First-principles data

L21 Co2VAl by DFT (PBE) → cell volume per atom 12 A^3/atom
potassium barium vanadium sulfide KBaVS4 (P2_1/m) by DFT (PBE) → cell volume per atom 30 A^3/atom
YGa intermetallic (I4_1/amd) by r2SCAN meta-GGA → cell volume per atom 24 A^3/atom [lab value: YGa (Cmcm): volume 23.79 Å³/atom (diffraction)]
ordered CuGa0.5Al0.5Se2 (I-42m) by r2SCAN+rVV10 → cell volume per atom 21 A^3/atom
Sr2MgH2O2 (I4/mmm) by r2SCAN meta-GGA → cell volume per atom 13 A^3/atom
NiCuZnGa intermetallic (F-43m) by r2SCAN meta-GGA → cell volume per atom 12 A^3/atom
SnGeS2 (R3m) by optB86b-vdW → cell volume per atom 22 A^3/atom
BaBiO2I (Cmcm) by r2SCAN+rVV10 → cell volume per atom 25 A^3/atom [lab value: volume 24.69 Å³/atom (diffraction)]
Li8Al intermetallic (I4/mmm) by DFT (PBE) → cell volume per atom 19 A^3/atom
lithium praseodymium oxide LiPrO2 (I4/mcm) by r2SCAN meta-GGA → cell volume per atom 12 A^3/atom
cesium manganese vanadium oxide Cs2Mn2V2O9 (R-3m) by r2SCAN+U → cell volume per atom 17 A^3/atom
actinium nickel arsenide AcNi2As2 (I4/mmm) by BEEF-vdW → cell volume per atom 19 A^3/atom